{"compound": "tetragonal O6RuSr2Ti", "space_group": "P4/mmm", "system": "+2.4% biaxial strain in the (001) plane", "method": "r²SCAN", "remark": "doubtful", "spin polarisation of the electronic states near the Fermi level [%]": -90.08, "maximum site-projected spin moment [μB]": 1.435}
{"compound": "alpha-Pt2Si", "system": "+1.2% biaxial strain in the (110) plane", "method": "GGA-PBEsol", "near-Fermi-level density of states (DOS, window half-width ≈ 0.2 eV) [states/eV per atom]": 0.246, "⟨v_F⟩ [10⁵ m/s]": 10.68, "strain energy [meV/atom]": 6.089, "mean in-plane stress (negative in compression) [GPa]": 5.265}
{"compound": "ScGaO3", "space_group": "Pnma", "system": "+1.5% uniaxial strain along [001]", "method": "GGA-PBE", "average volume per atom [Å3/atom]": 10.4}
{"compound": "monoclinic Cr3N8Nb2Ti3", "space_group": "Pm", "system": "+1.2% biaxial strain in the (010) plane", "method": "GGA-PBEsol", "average volume per atom [Å3/atom]": 9.4}
{"compound": "trigonal In3P2Sb", "space_group": "P3m1", "method": "GGA-PBE", "remark": "doubtful", "Voigt–Reuss–Hill shear modulus [GPa]": 21.48, "VRH Young's modulus [GPa]": 56.27, "elastic constant C11 [GPa]": 78.72, "elastic constant C12 [GPa]": 39.71, "elastic constant C13 [GPa]": 27.16, "elastic constant C33 [GPa]": 98.24}
{"compound": "cubic InScSn2", "space_group": "Fm-3m", "method": "GGA-PBEsol", "remark": "doubtful", "⟨v_F⟩ [10⁵ m/s]": 5.156}
{"compound": "trigonal Cd4Se3Te", "space_group": "P3m1", "system": "-3% uniaxial strain along [0001]", "method": "r²SCAN", "average volume per atom [Å3/atom]": 30.1}
{"compound": "rhombohedral AlO6Sc3", "space_group": "R3", "method": "GW (G0W0 from PBEsol)", "calculated VBM–CBM gap [eV]": 6.66}
{"compound": "rhombohedral GeSSnTe", "space_group": "R3m", "system": "-1.2% biaxial strain in the (0001) plane", "method": "rev-vdW-DF2", "strain energy [meV/atom]": 1.883, "mean in-plane stress (negative in compression) [GPa]": -0.934}
{"compound": "trigonal Al2Ge2La", "space_group": "P-3m1", "method": "revTPSS", "average volume per atom [Å3/atom]": 22.2, "observed": "volume 22.43 Å³/atom (diffraction)"}
{"compound": "monoclinic HfO8SiZr2", "space_group": "C2/m", "system": "-3% uniaxial strain along [100], other dimensions held", "method": "GGA-PBEsol", "lowest Γ-point phonon frequency excluding acoustic modes (imaginary reported as negative) [1/cm]": -45.94, "mean electronic dielectric constant ε_∞": 4.847, "static refractive index n(0) averaged over directions": 2.201}
{"compound": "hexagonal CrHfN2", "space_group": "P-6m2", "method": "GGA-PBEsol", "magnetization M [μB per atom]": 0.42}